{"formula": "BeZnTe2", "sg": "R3m", "xc": "r2SCAN", "volume [Å³ per atom]": 25.6}
{"formula": "tetragonal Fe2MnNZn", "sg": "P4/mmm", "case": "+1% biaxial strain in the (110) plane", "xc": "LDA", "net moment [μB per atom]": 0.87}
{"formula": "Rh3Zn2Sb", "sg": "P-3m1", "case": "+2% uniaxial strain along [11-20]", "xc": "PET-OMat-S (machine-learned potential)", "energy relative to the unstrained cell [meV/atom]": 2.565, "uniaxial stress, positive in tension [GPa]": 2.869}
{"formula": "orthorhombic cobalt monosilicide", "sg": "Pnma", "case": "+2.4% biaxial strain in the (001) plane", "xc": "SCAN", "density of states within about 0.2 eV of the Fermi level [states/eV per atom]": 0.606}
{"formula": "HgO", "sg": "P3221", "case": "+2.4% uniaxial strain along [0001]", "xc": "rVV10", "energy relative to the unstrained cell [meV/atom]": 1.476, "uniaxial stress, positive in tension [GPa]": 1.181}
{"formula": "tetragonal BaInOSr2", "sg": "P4/mmm", "xc": "PBEsol", "volume [Å³ per atom]": 28.7}
{"formula": "LaNi3Cu2", "sg": "P6/mmm", "case": "-2.4% biaxial strain in the (0001) plane", "xc": "r2SCAN", "density of states within about 0.2 eV of the Fermi level [states/eV per atom]": 0.553, "energy relative to the unstrained cell [meV/atom]": 14.32, "mean in-plane stress, positive in tension [GPa]": -6.817}
{"formula": "tetragonal GeHf2", "sg": "I4/mcm", "case": "-1% biaxial strain in the (001) plane", "xc": "HSE06", "remark": "without LO-TO splitting", "top optical phonon [cm⁻¹]": 254}
{"formula": "monoclinic GeS4Sr2", "sg": "P21/m", "xc": "r2SCAN", "remark": "without LO-TO splitting", "top optical phonon [cm⁻¹]": 415}
{"formula": "beta-krypton(II) fluoride", "sg": "P42/mnm", "case": "at 2 GPa", "measured": "KrF2 (P42/mnm) at ambient pressure: a = 4.585, c = 5.827 Å (193 K); KrF2 (solid) at ambient pressure: density = 3.24 g/cm³", "xc": "r2SCAN+rVV10", "lattice constant a [Å]": 4.375, "lattice constant c [Å]": 5.520, "density [g/cm³]": 3.829, "mean distance to the nearest neighbour [Å]": 1.891, "shortest distance from Kr to its first shell of neighbours [Å]": 1.891, "longest distance from Kr to its first shell of neighbours [Å]": 1.891}
{"formula": "monoclinic tin(IV) oxide", "sg": "Cc", "measured": "SnO2 (rutile, P42/mnm): highest zone-centre phonon = 776 cm⁻¹ (B2g Raman)", "xc": "r2SCAN", "remark": "without LO-TO splitting", "top optical phonon [cm⁻¹]": 885}
{"formula": "tetragonal Ba2NaSr", "sg": "P4mm", "xc": "PET-MAD-S 1.6 (machine-learned potential)", "remark": "without LO-TO splitting", "top optical phonon [cm⁻¹]": 121}